Simulation summary

Ag2CuSn in P3m1, no. 156 / RPBE / average volume per atom: 19.6 A^3/atom
Hf2PtSi4W in Pm, no. 6 / PET-OMat-S (machine-learned potential) / average volume per atom: 16.3 A^3/atom
bixbyite In2O3 / DFT-PBE / average volume per atom: 13.5 A^3/atom; vs experimental value: volume 12.94 Å³/atom (diffraction)
AlMo3Nb3Pt in Pmm2, no. 25, -3% [100] uniaxial strain, lateral dimensions fixed / rSCAN / calculated band gap: 0.00 eV
SnSe, sheet / DFT-PBE / a-axis length: 4.284 Å / b-axis lattice constant: 4.389 Å / average nearest-neighbor distance ⟨dNN⟩: 2.723 Å / vertical height h between the lowest and highest atoms: 2.746 Å / shortest bond length from Sn to its first coordination sphere: 2.723 Å / distance from tin to the furthest atom in its first coordination sphere: 3.234 Å
cubic perovskite FeO3Sr in Pm-3m, no. 221 / vdW-DF-C09 / average volume per atom: 10.9 A^3/atom
AsP3Sn2Zn2 in C2, no. 5 / PET-MAD-S 1.6 (machine-learned potential) / ΔHf: -0.28 eV per atom
HfSTe, 2D form, +1.5% equibiaxial in-plane strain / DFT (r2SCAN) (remark: doubtful) / electron affinity: 5.26 eV
Mn2Fe2PtNi5 in P4mm, +0.5% uniaxial strain along [001] / RPBE / DOS near EF (about ±0.2 eV): 0.977 states/eV per atom / spin polarization around the Fermi energy: -47.00 % / maximum spin magnetic moment on a single atom: 3.467 μ_B
Ge2In2O5 in P-3m1, no. 164 / rev-vdW-DF2 / average volume per atom: 13.6 A^3/atom
NbNiSi in P4/nmm, no. 129 / SevenNet-0 (machine-learned potential) / total-energy difference E − E(ordered F-43m): 198.5 meV atom⁻¹
GaTe, 2D form / DFT (LDA) / minimum optical phonon frequency ω_min at the Γ point (imaginary modes negative): 45.20 cm^-1
CSi11 in P3m1, no. 156 / DFT-PBEsol / average volume per atom: 18.4 A^3/atom
InGaSeTe in R3m / PBE+D3(BJ) / single-crystal elastic constant C44: 9.27 GPa
AgB2H8K in P3m1, no. 156 / r2SCANh / calculated band gap: 4.23 eV
Cd4SSeTe2 in Pm, no. 6, -1.2% (001) biaxial strain / hybrid DFT (HSE06) / calculated band gap: 0.72 eV